crystal  symmetry  case  functional  average volume per atom [Å³/atom]  observed
In2TiF6  P-3m1  +2.4% uniaxial strain along [1-100]  PET-MAD-S 1.6 (machine-learned potential)  16.1  -
MgWCo₄Ga₂  P4/mmm, No. 123  -  MACE-MPA-0 (machine-learned potential)  12.7  -
La2AlGaO6  R-3  -  DFT (PBEsol)  11.2  -
BaCu2Sb2  P4/nmm  -  PET-OMat-S (machine-learned potential)  24.0  -
ZrTaSn₂Te₈  P2/m, No. 10  -  r²SCAN+D3(BJ)  31.6  -
C₄H₂₀B₄F₂N₂O₆  P-1, No. 2  at p = 3 GPa  HSE06+D3(BJ)  7.2  -
Cd₂HgTe₃  I4/mmm, No. 139  -  SevenNet-l3i5 (machine-learned potential)  29.1  -
TaS  P6₃/mmc, No. 194  -  r²SCAN+rVV10  15.2  -
CdMg₂ZnS₄  P3m1, No. 156  P3m1 chemical order, 40% hetero-pairs  SevenNet-l3i5 (machine-learned potential)  23.1  -
WMo₅Al₂  P-4m2, No. 115  -  PET-OMat-S (machine-learned potential)  15.3  -
Gd₂C  R-3m, No. 166  -  r2SCAN meta-GGA  23.6  -
C16H6N4O4  P21  at 4.5 GPa  HSE06+D3(BJ)  9.0  C16H6N4O4 (P21) at ambient pressure: volume 10.83 Å³/atom (100 K, diffraction)
NbRu₂In  Fm-3m, No. 225  -  vdW-DF-cx  15.9  -
Ti₂Nb₂CN  P3m1, No. 156  -  DFT (PBEsol)  13.0  -
SrCaPb₂Te₄  Imma, No. 74  Imma chemical order, 62% hetero-pairs  PET-OMat-S (machine-learned potential)  35.6  -
CSi₃  Pmmn, No. 59  -  PET-OMAD-S (machine-learned potential)  14.7  -
FeMnO₃  P2₁/m, No. 11  -  DFT (PBEsol)  10.1  -
Ga5PAs4  Imm2  -1.5% biaxial strain in the (001) plane  DFT (PBEsol)  21.8  -
Hf₃Nb₂O₁₀  R-3m, No. 166  -  PET-OMat-S (machine-learned potential)  10.8  -
Sn3S3Se2Te  P3m1  -1.6% biaxial strain in the (0001) plane  r²SCAN+D3(BJ)  25.1  -
Ba₄AsI₅  Immm, No. 71  -  PET-OMAD-S (machine-learned potential)  45.0  -
HgPb₄SSe₄  I4/m, No. 87  -  DFT (PBEsol)  26.9  -
FePtCuNi₂  Cm, No. 8  R3m chemical order, 40% hetero-pairs  DFT (PBEsol)  12.0  -
K₃Na₂AuO₂Te  P-4m2, No. 115  -  DFT (PBEsol)  26.3  -
W₃Se₂Te₄  P-6m2, No. 187  ε_biax = +1% in the (0001) plane  rev-vdW-DF2  25.0  -
MnFeHfGe₂  I-4m2, No. 119  -  DFT (PBEsol)  14.6  -
Fr2NaLiSe2  P-4m2  +3% uniaxial strain along [100]  DFT (PBEsol)  31.9  -
Ag2O  Fd-3m  -  WC  34.3  Ag2O (Pn-3m): volume 17.98 Å³/atom (diffraction)
CoInRu₄  Pm, No. 6  -  MACE-MPA-0 (machine-learned potential)  14.5  -
kesterite Cu₂ZnSnSe₄  -  -  GAM  25.5  Cu2ZnSnSe4 (I-42m): volume 22.93 Å³/atom (diffraction)
C₆H₈N₂Te₂  P2₁/c, No. 14  at p = 4.5 GPa  rVV10  10.3  -
InGaNSb  P3m1, No. 156  at p = 6 GPa  DFT (PBEsol)  18.4  -